Simulation summary

K₄SeBr₂ (space group I4₁/amd, tetragonal) | r2SCAN+rVV10 | volume 36 Å³ per atom
Na2HfO3 (space group C2/m) | r²SCAN | density 6.17 g/cm³ | cohesive energy 5.69 eV/atom
Th3Ge2 (space group P4/mbm), (210) surface | r²SCAN | surface energy 1.4 J/m²
tin selenide Sn₃Se₄ (space group Pbam, orthorhombic) | r²SCAN | electronic permittivity by r2SCAN 8.89
Cs₂RbAs₂Cl₉ (space group P3̄m1, trigonal) | r2SCAN+rVV10 | elongation of the equilibrium shape 1 | flatness of the equilibrium shape 1.28 | share of the equilibrium shape on its main form of face 39 % | mean surface energy of the equilibrium shape 0.20 J/m² | formation energy of a 5 nm particle -1.539 eV per atom | sphericity of the equilibrium shape 0.90
calcium mercury zinc telluride Ca₂HgZnTe₄ (space group I4̄2m, tetragonal) | r²SCAN | electronic permittivity by r2SCAN 6.40
barium tin sulfide BaSn₂S₅ (space group Pccn, orthorhombic) | r²SCAN | net moment 0.0 μB per atom
HfSbTe (0 1 1) (space group Immm, orthorhombic) | the study of adsorption in HSE06+D4 (starting from r2SCAN+rVV10's structures) | adsorption energy of H by HSE06+D4 0.48 eV
C-type thulium pyrosilicate | r²SCAN (remark: 4f moments left out) | net moment 0.0 μB per atom
Nd₂GeS (space group C2/c, monoclinic), neutral S-site vacancy, S-rich limit | r²SCAN | defect formation energy 5.1 eV
Gd2O2(CN2) (space group P-3m1) | PBEsol ΔSCF, scaled to measurement | estimated energy of Ce³⁺'s lowest 4f-5d absorption 3.25 eV
barium tin oxide BaSn₃O₄ (space group P6̄2c, hexagonal), Ga at an interstitial site | r2SCAN, against HSE06's band edges | defect's donor level, below the conduction-band bottom 0.40 eV | defect's acceptor level, above the valence-band top 2.45 eV | defect's deepest level, from the nearer band edge 0.40 eV
Cu3PS4 (space group Pmn21) | HSE | calculated band gap 2.3 eV
AgAsSe₂ (space group R3̄m, rhombohedral) | r²SCAN | density 6.59 g/cm³ | energy above competing phases 69 meV/atom | cohesive energy 2.78 eV/atom
barium strontium indium oxide Ba₂₄Sr₁₁InO₃₆ (space group Pm, monoclinic) | r²SCAN (remark: the magnetic order is undecided) | net moment 0.0 μB per atom
Pd(AsF₆)₂ (space group P1̄, triclinic) | r2SCAN+rVV10 | largest atomic moment 1.47 μB | magnetisation 0.00 T | lead of parallel spins over the best other order -1 meV per magnetic atom